Computed values

GaMn₁₆Ge (C2/m); HSE06 hybrid DFT; V/N 10.7 A^3/atom
Ag₃ZnCu₂Gd₆ (I4mm); r2SCAN meta-GGA; magnetic moment per atom 3.74 μB/atom
ZnSiSe (P3m1); PET-MAD-S 1.6 (machine-learned potential); shear modulus (VRH average) 35.28 GPa; E_Hill 89.74 GPa; single-crystal elastic constant C11 113.9 GPa; single-crystal elastic constant C12 35.79 GPa; single-crystal elastic constant C13 42.17 GPa; single-crystal elastic constant C33 123.2 GPa
Hg₄SSe₂Te (R3m); Stillinger-Weber (force field); shear modulus (VRH average) 17.21 GPa; E_Hill 46.39 GPa; single-crystal elastic constant C11 73.51 GPa; single-crystal elastic constant C12 39.04 GPa; single-crystal elastic constant C13 37.77 GPa; single-crystal elastic constant C33 82.31 GPa
AgMnTiS4 (Imma); HSE06 hybrid DFT; magnetic moment per atom 0.00 μB/atom
NbHfLaO₆ (P312); DFT (PBEsol) (remark: without LO-TO splitting); highest Γ-point phonon frequency 709 cm-1
C6H17BiN2O5 (P-1); ωB97X; calculated minimum vertical band gap 7.666 eV
M'-lutetium tantalate (P2/c); DFT (PBEsol); formation energy from the elements -3.32 eV atom⁻¹
C₈H₄Cr₂Se₈P₂ (Cmce); LDA+U; V/N 19.0 A^3/atom
PtAu2Cu4 (Cmmm); MACE-MPA-0 (machine-learned potential); lowest zone-center optical phonon frequency (negative if imaginary) 15.00 cm-1
CuInS2 (Aem2); MACE-MPA-0 (machine-learned potential); formation energy from the elements -0.46 eV atom⁻¹; vs measured: CuInS2 (I-42d): formation enthalpy = -222 kJ/mol, or -0.574 eV per atom (give or take 0.034, from 902 to 1,110 K, by Knudsen-cell mass spectrometry)
AgCoLa₂ (P4/mmm); MVS; density of states N(E) averaged over approximately EF ± 0.2 eV 1.019 states/eV per atom